{"formula": "ferroelectric sodium nitrite", "xc": "HSE06@PBE", "theoretical band gap [eV]": 4.42, "experiment": "optical gap = 3.22 eV (77 K, optical absorption onset)"}